Simulation summary

| Crystal | Symmetry | System | observed | Theory | Volume [Å³ per atom] |
|---|---|---|---|---|---|
| RbNiBr₃ | P6₃/mmc, no. 194 | - | volume = 28.40 Å³/atom (diffraction) | r²SCAN+U+rVV10 | 28.4 |
| La₂Mn₂GeO₇ | P4̄2₁m, no. 113 | - | - | DFT (r2SCAN) | 14.4 |
| Na5U3O12 | R-3 | no spin | - | DFT (r2SCAN) | 14.3 |
| SrPb₂P₂ | P6₃/mmc, no. 194 | - | - | r²SCAN+rVV10 | 31.4 |